Calculated properties

As measured, Na2Ta4O11 (R-3c) has a band gap of 4.3 eV (powder). We ran PBE0 on natrotantite (Na₂Ta₄O₁₁) and found that its calculated bandgap energy is 5.8 eV. When BiSbTeSe2 (alloy, R-3m) is measured, the band gap is 0.26 eV (5 K, onset of infrared transmittance). We ran revPBE+D3 on BiSbTeSe₂ (#160) and found that its calculated bandgap energy is 0.3 eV. When Bi12TiO20 (I23) is measured, the band gap is 3.1 eV (sillenite, single crystal). We ran HSEsol on Bi₁₂TiO₂₀ (#197) and found that its calculated bandgap energy is 3.5 eV. When scandium aluminate perovskite is calculated with PBE+D3, the calculated bandgap energy is 4.7 eV. When CsCl-type ammonium chloride (#215) is calculated with SCAN, the calculated bandgap energy is 5.8 eV. When magnetite (iron(II,III) oxide) (#227) is calculated with optB86b-vdW, the calculated bandgap energy is 0.0 eV. Measurements on LiSrAl3N4 (P-1) find an optical gap of 4.7 eV. We ran HISS on strontium lithium nitridoaluminate (#2) (geometry optimized with r2SCAN) and found that its calculated bandgap energy is 4.8 eV. As measured, CoSb3 (Im-3) has a band gap of 0.04 eV (from Shubnikov-de Haas data, p-type). When CoSb3 (Im-3) is calculated with r2SCANh, the calculated bandgap energy is 0.8 eV. In the lab, Cs2MgGe3Se8 (P212121) shows a band gap of 2.04 eV (orthorhombic). We ran G0W0 from r2SCAN, plus r2SCAN's shift by spin-orbit coupling on Cs₂MgGe₃Se₈ (#19) (r2SCAN+rVV10 optimized structure) and found that its calculated bandgap energy is 3.1 eV. As measured, Mg2SiO4 (Pnma) has a band gap of 8.7 eV (forsterite, 300 K, normal-incidence specular reflectance). We ran HSE06 with spin-orbit coupling on forsterite (magnesium orthosilicate) (geometry optimized with r2SCAN) and found that its calculated bandgap energy is 6.7 eV. In experiments on CdSe (P63mc), the band gap is 1.74 eV (hexagonal). We ran G0W0 from r2SCAN on wurtzite CdSe (P63mc) (on the r2SCAN+rVV10 structure) and found that its calculated bandgap energy is 1.9 eV. Experimentally, CsAu (Pm-3m) has an optical gap of 2.6 eV (optical absorption). We ran HSE06+D3 on B2 cesium auride and found that its calculated bandgap energy is 1.1 eV. We ran r2SCAN on hausmannite (manganese(II,III) oxide) and found that its calculated bandgap energy is 1.1 eV. As measured, KEuSiS4 (P21) has a band gap of 1.72 eV. When KEuSiS₄ (#4) (geometry optimized with r2SCAN) is calculated with PBEsol with Hubbard-I f levels, the calculated bandgap energy is 1.1 eV. In the lab, Dy4GaSbS9 (Aea2) shows a band gap of 2.58 eV (orthorhombic). When Dy4GaSbS9 (Aea2) (on the r2SCAN structure) is calculated with DD-RSH-CAM (remark: 4f levels left out), the calculated bandgap energy is 3.4 eV. Measurements on Mg3Al2Si3O12 (Ia-3d) find a band gap of 8.7 eV (pyrope, 300 K, normal-incidence specular reflectance). We ran HSE06 with spin-orbit coupling on Mg3Al2Si3O12 (Ia-3d) (on the r2SCAN structure) and found that its calculated bandgap energy is 7.1 eV.